According to SCAN, orthorhombic Sc3InGa2N6 (Amm2) has a computed band gap of 1.23 eV.

According to GW (G0W0@HSE06), tetragonal SiGeO4 (I-4) has a computed band gap of 8.82 eV.

According to DFT (PBEsol), Rb2Ag2SnSe4 (C222) has a computed band gap of 0.54 eV.

According to hybrid DFT (HSE06), monoclinic Ag2ZnSnSTe3 (Cm) has a computed band gap of 0.46 eV.

According to DFT (PBEsol), rhombohedral Ta2W4Mo (R-3m) (-2.4% uniaxial strain along [0001]) has a computed band gap of 0.00 eV.

According to r²SCANh, rhombohedral LuBiC3N6 (R3) (+1% biaxial strain in the (0001) plane) has a computed band gap of 3.94 eV.

At the r²SCAN+D3(BJ) level, trigonal Pd3TeSSe4 (P3m1) (+1.5% biaxial strain in the (0001) plane) shows a computed band gap of 0.00 eV.

At the M06-SX level, CrSi (P21/c) (-3% uniaxial strain along [100]) shows a computed band gap of 0.00 eV. As measured, unstrained CrSi (P213) has a band gap of 0 eV (metallic, no gap).

According to TM, SrRuO3 (Pnma) (+1.5% shear strain between [100] and [010]) has a computed band gap of 0.00 eV. Measurements on unstrained SrRuO3 (Pnma) find a band gap of 0 eV (a metal, no gap).

At the AM05 level, purple plague (AuAl2) (Fm-3m) (+4.5% shear strain between [001] and [110]) shows a computed band gap of 0.00 eV. When unstrained AuAl2 (Fm-3m) is measured, the band gap is 0 eV (a metal, no gap).

According to DFT (PBEsol), trigonal RbNiO6I (P312) has a computed band gap of 1.28 eV.

According to DFT (PBEsol), triclinic Ag3Te6BrCl2 (P1) (at 1.5 GPa) has a computed band gap of 0.00 eV.

At the r²SCAN0 level, trigonal Sr3Ga3Si2SbO14 (P321) (on the lattice of Ba3Ga3Si2SbO14) shows a computed band gap of 6.09 eV.

According to vdW-DF-cx, tetragonal Ni3Cu5 (P4mm) (+2% uniaxial strain along [110]) has a computed band gap of 0.00 eV.

At the PBEsol+D3(BJ) level, rhombohedral SrCu (R-3m) (+1.5% biaxial strain in the (0001) plane) shows a computed band gap of 0.00 eV.

At the DSH level, C14H14B2N2O12Pt (P-1) (at 4.5 GPa) shows a computed band gap of 4.58 eV.

According to mBJ, cubic Mg6TiO8 (Fm-3m) has a computed band gap of 4.87 eV.

At the r²SCAN+D3(BJ)-ATM level, 2H-TaS2 shows a computed band gap of 0.00 eV.

According to PBEsol+DMFT, monoclinic Co4Pd3Mn2 (C2/m) has a computed band gap of 0.00 eV.

At the WC level, monoclinic GeSi13 (Cm) shows a computed band gap of 0.47 eV.

At the DD-r²SCANH level, monoclinic CH7N7O4 (Pc) shows a computed band gap of 5.97 eV.

At the r²SCAN+SOC level, monoclinic Pd2Ni3In2 (C2/m) (+4.5% shear strain between [100] and [010]) shows a computed band gap of 0.00 eV.

According to DD-PBE0, monoclinic Ba2UP2O10 (C2/m) (+0.75% biaxial strain in the (100) plane) has a computed band gap of 6.26 eV.

According to MS2, TaZnAl2 (P4/mmm) has a computed band gap of 0.00 eV.